First-principles data

Within G0W0 with spin-orbit coupling, orthorhombic AlGaO₃ (#33) is found to have a calculated band gap of 6.35 eV. Experiment gives AlGaO3 (alloy, R-3c) a band gap of 6.45 eV (film, XPS energy-loss onset).
Al3BC (P63/mmc) was studied in HSE, where its calculated band gap equals 0.99 eV.
triclinic GaInAg₂Te₂Se₂ (#1) was studied in HSE, where its calculated band gap equals 1.07 eV.
Within HSE, Ag3PSe4 (P21212) is found to have a calculated band gap of 1.28 eV.
monoclinic NbHfGaO₆ (#14) was studied in HSE, where its calculated band gap equals 5.22 eV.
Within HSE, trigonal Mo₂ScS₄Cl₃ (#149) is found to have a calculated band gap of 2.07 eV.
orthorhombic GaAuS₂ (#72) was studied in r²SCANh, where its calculated band gap equals 1.73 eV.
trigonal W₆Cs₂Br₃Cl₁₁ (#159) was studied in HSE, where its calculated band gap equals 4.31 eV.
Within DD-RSH-CAM with spin-orbit coupling, trigonal TiMgAs₂O₆ (#156) is found to have a calculated band gap of 4.31 eV.
MgCdS2 (R3m) was studied in r²SCANh, where its calculated band gap equals 3.02 eV.
Within PBE0, orthorhombic ordered In₀.₅Al₀.₅F₂ (#46) is found to have a calculated band gap of 3.77 eV.
Within HSE, orthorhombic NbMg₂O₂F₃ (#44) is found to have a calculated band gap of 2.26 eV.